Simulation summary

CaInO2I in C2/m, monoclinic by DFT (PBEsol) → transverse speed of sound in a polycrystal 2.014 km/s, elastic Debye temperature 247.0 K
cobalt disilicide in P4/mmm, tetragonal by DFT (PBEsol) → net magnetic moment 0.04 μB/atom
Cs4H3Br in Pmmm, orthorhombic by r2SCAN meta-GGA (remark: doubtful) → hole mass (harmonic mean over directions) 0.998 m_e
orthorhombic bismuth metasilicate in Cmc21, orthorhombic by DD-r2SCANH → calculated band gap 4.82 eV
Cd4PbS5 in I4/mmm, tetragonal by PET-MAD-S 1.6 (machine-learned potential) → volume 21.5 Å³/atom
Hf2AuAg3 in P4mm, tetragonal by HSE06 hybrid DFT → calculated band gap 0.00 eV
Ag2AuCu2 in Cm, monoclinic by EAM (force field) (remark: doubtful: it relaxed to a cell whose proportions differ from the given one's by over 8%) → volume 15.2 Å³/atom
MgHgTe2 in Pmn21 by DD-PBE0 → calculated smallest direct gap 1.262 eV
LiLa2CuO2S2 in P-4m2, tetragonal, biaxially strained by -0.8% in the (100) plane by evGW0@r2SCAN → calculated band gap 3.58 eV
PbSi5C4Ge2 in P3m1, trigonal by SevenNet-0 (machine-learned potential) (remark: doubtful: it relaxed to a cell whose proportions differ from the given one's by over 8%) → shear modulus (Hill average) 34.31 GPa, Young's modulus (Hill average) 90.70 GPa, elastic constant C11 162.8 GPa, elastic constant C12 71.68 GPa, elastic constant C13 58.08 GPa, elastic constant C33 95.73 GPa
HfV2N in P4/nmm, tetragonal, at the lattice parameters of TiV2N by DFT-LDA → density of states within about 0.2 eV of the Fermi level 0.904 states/eV per atom
Cr3Si-type Mo3Al by HSE06 hybrid DFT → formation energy -0.25 eV/atom
half-Heusler TiIrAs, biaxially strained by +0.5% in the (001) plane by PET-OMAD-S+D3(BJ) (machine-learned potential) → volume 16.5 Å³/atom
CaYIr4 in F-43m, cubic by DFT-LDA → density of states within about 0.2 eV of the Fermi level 0.903 states/eV per atom
Lu2SSeH2 in P-3m1, trigonal by DFT (PBEsol) → elastic Debye temperature 403.8 K
Hf3TiIn in Imm2, orthorhombic, +2% uniaxial deformation along [100] by DFT (PBEsol) → calculated band gap 0.00 eV
Rb3AgTe in P63/m by DFT (PBEsol) → volume 42.5 Å³/atom
WMoRu3Ir3 in Amm2 by TM → density of states within about 0.2 eV of the Fermi level 0.520 states/eV per atom
K2Se in Pnma by DFT (PBEsol) → calculated smallest direct gap 2.009 eV
Hf2ZrTiSe8 in P3m1, trigonal by DFT-LDA → density of states within about 0.4 eV of the Fermi level 0.236 states/eV per atom
Na2CdSiSe4 in I-4, tetragonal by r2SCAN meta-GGA → lattice constant a 6.655 Å, lattice constant c 10.05 Å, density 3.747 g/cm³, mean distance to the nearest neighbour 2.483 Å
Na2SrSbF in P4/mmm by DFT (PBEsol) (remark: doubtful) → mean electronic relative permittivity 10.33, long-wavelength refractive index (mean over directions) 3.215
Pd3Au3Cu3InSn2 in P-1, triclinic by r2SCAN meta-GGA → volume 16.2 Å³/atom
Li3AgSn2O6 in P21 by SevenNet-0 (machine-learned potential) → formation energy -1.47 eV/atom
Mg2Hg2Zn3Te7 in R3m, rhombohedral by PET-OMat-S (machine-learned potential) → lowest optical phonon at the zone centre (negative if imaginary) 15.07 cm⁻¹
Li2GeSeTe in P21/m, monoclinic by r2SCAN meta-GGA → formation energy -0.80 eV/atom
Al3PAsSb in Cm, monoclinic, external pressure of 1.5 GPa by r2SCAN meta-GGA → volume 23.5 Å³/atom
Ga5PAs4 in I-4m2, -1.6% biaxial strain in the (001) plane by HSE06 hybrid DFT (remark: without LO-TO splitting) → highest zone-center phonon frequency 371 cm-1
niobium gallium carbide MAX phase in P63/mmc, hexagonal, biaxially strained by +0.75% in the (0001) plane by r2SCAN meta-GGA → lowest optical phonon at the zone centre (negative if imaginary) 83.32 cm⁻¹
ZrTi4VN6 in R3 by r2SCAN+SOC → density of states within about 0.4 eV of the Fermi level 0.432 states/eV per atom
indium monotelluride in R-3m, rhombohedral, -2.4% (0001) biaxial strain, out-of-plane dimension fixed by DFT-LDA → calculated smallest direct gap 0.488 eV; vs expt.: unstrained InTe (I4/mcm): band gap = 0.22 eV (polycrystal, optical absorption)
ordered NaBr0.75I0.25 in I-42m, tetragonal by DFT (PBEsol) → mean electronic relative permittivity 2.451, long-wavelength refractive index (mean over directions) 1.565, birefringence (extraordinary less ordinary index) 0.000